Calculated properties

Formula & Symmetry & Case & Functional & Remark & Highest-frequency Γ mode without LO–TO splitting [cm⁻¹] & lab value \\
\hline
LaRuSn₃ & I4mm & - & PET-OMAD-S (machine-learned potential) & without LO-TO splitting & 254 & - \\
MgHfAg₄ & Cmmm & - & optB88-vdW & without LO-TO splitting & 240 & - \\
SrNi₂As₂ & I4/mmm & - & PET-OMat-S (machine-learned potential) & without LO-TO splitting & 223 & - \\
SrBiAsO₆ & P312 & - & r2SCAN+D3(BJ) & without LO-TO splitting & 668 & - \\
ZrVN₂ & Pmma & - & SevenNet-0 (machine-learned potential) & without LO-TO splitting & 695 & - \\
SrZn2TeO6 & R-3 & - & HSE06 & without LO-TO splitting & 707 & - \\
Cu₂AlBS₄ & I4̄ & biaxial ε_∥ = +0.8%, (001) plane & r²SCAN & without LO-TO splitting & 599 & - \\
Zn₂InAl₃O₈ & R3̄m & - & r²SCAN & without LO-TO splitting & 716 & - \\
Ca4PCl5 & C2/m & +2% uniaxial strain along [100] & GGA-PBEsol & without LO-TO splitting & 292 & - \\
LiCuSc₂Te₄ & I4̄2m & - & LDA & without LO-TO splitting & 315 & - \\
LuAlCl₆ & C2 & - & HSE06+D3 & without LO-TO splitting & 365 & - \\
zircon-type yttrium orthovanadate & - & - & r²SCAN & without LO-TO splitting & 915 & highest zone-centre phonon = 892 cm⁻¹ (Raman scattering) \\
ScGaN₂ & Cm & -1% axial strain in the [010] direction & PET-OMAD-S (machine-learned potential) & without LO-TO splitting & 684 & - \\
In₅AlN₃P₃ & P3m1 & - & r²SCAN & without LO-TO splitting & 699 & - \\
Mg₂Cd₂HgTe₅ & R3m & under biaxial strain of -3.6% in the (0001) plane, other dimensions fixed & GGA-PBEsol & without LO-TO splitting & 297 & - \\
HfZrSe₃Te & P3m1 & - & rVV10 & without LO-TO splitting & 238 & - \\
La₃AlO & Pm3̄m & strained +3.38% in shear between [110] and [001] & PET-MAD-S 1.6 (machine-learned potential) & without LO-TO splitting & 323 & - \\
Ti2V3Cr & R-3m & - & r²SCAN & without LO-TO splitting & 336 & - \\
BaGa₂As₂ & R3̄m & - & PET-OMat-S (machine-learned potential) & without LO-TO splitting & 253 & - \\
PtS & P42/mmc & +1% uniaxial strain along [100] & GGA-PBEsol & without LO-TO splitting & 475 & - \\
silver tetrachloroaurate (AgAuCl₄) & C2/c & under biaxial strain of +2% in the (001) plane, other dimensions fixed & r2SCAN+D3(BJ) & without LO-TO splitting & 346 & - \\
calcium selenate (CaSeO₄) & I4̄ & - & r²SCAN & without LO-TO splitting & 901 & - \\
AgCuGa2Te3S & Cm & +3% biaxial strain in the (001) plane & r²SCAN & without LO-TO splitting & 288 & - \\
Cd₅PbSSe₅ & R3 & - & HSE06 & without LO-TO splitting & 238 & - \\
LaCoRh & Imma & on the lattice of LaIrRh & r²SCAN & without LO-TO splitting & 206 & - \\
La₂Pt₄ZnAg₃ & C222 & biaxial ε_∥ = +1%, (100) plane & r²SCAN & without LO-TO splitting & 173 & - \\
Li₃YSc₂S₃Te₃ & P31m & under biaxial strain of +1.6% in the (101̄0) plane, other dimensions fixed & HSE06 & without LO-TO splitting & 351 & - \\
TiCu₃ & Pmmn & -1.5% strain along [100], no Poisson relaxation & PET-OMAD-S (machine-learned potential) & without LO-TO splitting & 288 & - \\
cadmium gallium selenide (CdGa₂Se₄) & P4̄2m & - & HSE06 & without LO-TO splitting & 272 & CdGa2Se4 (I-4): highest zone-centre phonon = 257 cm⁻¹ (single crystal, room-temperature Raman) \\
CuYTe₂ & R3m & lattice parameters set to CuInTe₂ values & MACE-MPA-0 (machine-learned potential) & without LO-TO splitting & 208 & - \\
RbK₂LaBr₆ & R3 & biaxial ε_∥ = +0.5%, (0001) plane & GGA-PBEsol & without LO-TO splitting & 160 & - \\
HgCd3O4 & Pmmm & - & LDA & without LO-TO splitting & 388 & - \\